compound & symmetry & theory & result & experiment \\
\hline
triclinic C₁₈H₁₇Cl₂NO₅ & P1 & hybrid DFT (HSE06) & calculated minimum direct energy gap 2.44 eV; calculated band gap in the presence of spin-orbit coupling 2.44 eV & - \\
LiPd(IO3)4 & P-1 & hybrid DFT (HSE06) & calculated minimum direct energy gap 2.36 eV & - \\
monoclinic Y₂MgMnO₆ & C2/m & hybrid DFT (HSE06) & calculated minimum direct energy gap 4.33 eV & - \\
monoclinic C₄SBr₄ & Pc & hybrid DFT (HSE06) & calculated minimum direct energy gap 3.87 eV; calculated band gap in the presence of spin-orbit coupling 3.86 eV & - \\
C7H16N6O3 & P-1 & r²SCAN+rVV10 & calculated minimum direct energy gap 3.19 eV & - \\
KC2O4N5·2H2O & P1 & hybrid DFT (HSE06) & calculated minimum direct energy gap 3.86 eV; calculated band gap in the presence of spin-orbit coupling 3.82 eV & - \\
CsCl-type CsBr & Pm3̄m & hybrid DFT (HSE06) & calculated minimum direct energy gap 5.78 eV; calculated band gap in the presence of spin-orbit coupling 5.58 eV; calculated Eg^dir (with SOC) 5.58 eV & band gap 7.3 eV, band gap 7.3 eV \\
rhombohedral KIO₃ & R3c & hybrid DFT (HSE06) & calculated minimum direct energy gap 4.08 eV; calculated band gap in the presence of spin-orbit coupling 3.85 eV; calculated Eg^dir (with SOC) 3.85 eV & KIO3 (P1): optical gap 4.02 eV (single crystal, 298 K, optical absorption edge) \\